Calculated properties

[DFT (PBEsol)] zinc-blende CdTe (space group F-43m), +2.4% uniaxial strain along [001]: volume = 34.0 Å^3/atom [experiment: unstrained CdTe (F-43m): volume = 34.01 Å³/atom (diffraction)]
[PET-MAD-S 1.6 (machine-learned potential)] HfTiIr2Si4 (space group Pm), -1% biaxial strain in the (001) plane: volume = 14.8 Å^3/atom
[DFT (PBEsol)] Hf₂WMo₂C₅ (space group R-3m), (0001) biaxial strain, ε = -2%: volume = 10.7 Å^3/atom
[SevenNet-l3i5 (machine-learned potential)] ordered PbZr₀.₅Ti₀.₅O₃ (space group Amm2), uniaxial [100] strain of +2%: volume = 14.4 Å^3/atom
[DFT-LDA] SbVBr₈ (space group P2), (010) biaxial strain, ε = -1.5%: volume = 27.9 Å^3/atom
[DFT (PBE)] ordered Sc₀.₂₅In₀.₂₅Al₀.₅N (space group P1), ordered, space group P1, 56% unlike pairs: volume = 12.7 Å^3/atom
[r2SCAN meta-GGA] Al₄NPSb₂ (space group R3m), at 0.5 gigapascals: volume = 21.8 Å^3/atom
[r2SCAN meta-GGA] K2YAgBr6 (space group Fm-3m): volume = 34.7 Å^3/atom
[MS2] MgLiSn (space group F-43m): volume = 21.5 Å^3/atom
[PET-MAD-S 1.6 (machine-learned potential)] Ti8CN3 (space group C222), +1% biaxial strain in the (001) plane: volume = 12.9 Å^3/atom
[DFT (PBE)] HfZrO4 (space group P-4m2): volume = 11.4 Å^3/atom
[DFT (PBEsol)] WReO6 (space group P4/mmm): volume = 13.4 Å^3/atom
[DFT (PBEsol)] Bi₂RuFeO₆ (space group R3), (0001) biaxial strain, ε = +0.5%: volume = 12.1 Å^3/atom
[PET-MAD-S 1.6 (machine-learned potential)] indium(III) antimonide-I: volume = 35.0 Å^3/atom [experiment: volume = 33.98 Å³/atom (diffraction)]
[DFT (PBE)] HfNb₅N₆ (space group P-6m2): volume = 10.9 Å^3/atom
[DFT (PBEsol)] PbMgSe₂ (space group R-3m): volume = 24.3 Å^3/atom
[PET-MAD-S 1.6 (machine-learned potential)] TaWC2 (space group R-3m), -4.5% biaxial strain in the (10-10) plane: volume = 10.2 Å^3/atom
[SevenNet-0 (machine-learned potential)] zinc-blende SiGe (space group F-43m), +0.75% biaxial strain in the (001) plane: volume = 22.1 Å^3/atom
[r2SCAN meta-GGA] Hf₂Nb₃C₅ (space group R-3m): volume = 11.7 Å^3/atom
[DFT-LDA] ZnSb2P2I2 (space group R3m): volume = 28.1 Å^3/atom
[DFT (PBEsol)] InAl3PAs3 (space group Pm): volume = 23.4 Å^3/atom
[DFT (PBE)] ordered Hf₀.₂₅Zr₀.₇₅O₂ (space group I-42m), (110) biaxial strain, ε = -0.8%: volume = 11.4 Å^3/atom
[Buckingham (force field)] anatase (titania), (001) biaxial strain, ε = -0.75%: volume = 11.3 Å^3/atom [experiment: unstrained TiO2 (I41/amd): volume = 11.36 Å³/atom (diffraction)]
[DFT (PBEsol)] KHg (space group P-1), +3% biaxial strain in the (001) plane: volume = 37.1 Å^3/atom [experiment: unstrained KHg (P-1): volume = 36.73 Å³/atom (diffraction)]